V4GaGe3 (I4/mcm)
functional: LDA
computed band gap: 0.0 eV

Si5O25As6 (#148)
functional: r2SCAN
volume: 13 Å³/atom

TiMo2Si6 (C222)
functional: r2SCAN
density: 5.58 g/cm³
energy above competing phases: 26 meV/atom
cohesive energy: 5.35 eV/atom
states at Fermi level: 0.33 per eV per atom

WSe2 with 30% WS2, doped with 10^18 cm⁻³ Ta, grown at 600 °C with anion share 0.7
functional: VASP (PBEsol with hybrid band edges)
log10 of the holes per cm³: 17.15
supersaturation: -0.794 eV

GeS (#29)
functional: HSE06
computed band gap: 1.3 eV
expt.: GeS (orthorhombic, Pnma): band gap = 1.8 eV

Pd3CsTe2 (#166)
functional: r2SCAN+rVV10
energy of formation: -0.2 eV/atom

1T-SiS2
functional: r2SCAN
energy of formation: -0.6 eV/atom
expt.: SiS2 (Ibam): formation enthalpy = -250.6 kJ/mol (298 K)

Ba4Al5 (P-3m1)
functional: r2SCAN
volume: 32 Å³/atom

Li2GeF6 (#162)
functional: r2SCAN+rVV10
volume: 9 Å³/atom
expt.: Li2GeF6 (P321): volume = 10.48 Å³/atom (diffraction)

half-Heusler BiNiY (#216)
functional: HSE06
computed least direct gap: 1.19 eV

AcRh2Si2 (I4/mmm), (001) surface
functional: r2SCAN
surface energy: 1.2 J/m2

MeSi(NMe2)3 at 260 °C
functional: B3LYP-D3(BJ)
saddle energy on oxide: 0.36 eV
reaction energy on oxide: -0.87 eV

BaSrMg4Sb4 (P-3m1)
functional: a search for surface states (r2SCAN)
computed part of the gap that surface states fill: 0.00 eV
computed reach of filled surface states into the gap: 0.00 eV
computed reach of empty surface states into the gap: 0.00 eV

KPb2F5 (Imm2)
functional: HSE06
computed least direct gap: 5.64 eV

three-coordinate N in the HfO2 layer of a HfO2 (5 nm)/SiO2 (1.5 nm) gate stack
functional: VASP (HSE06 single points, Freysoldt)
binding energy: 0.000 eV
log10 of the threshold drift in mV: 0.338
log10 of the gate leakage in A/cm²: -5.83
log10 of the telegraph noise in µV: 2.58

Ir8U4Si8H (#42), no spin
functional: r2SCAN
volume: 15 Å³/atom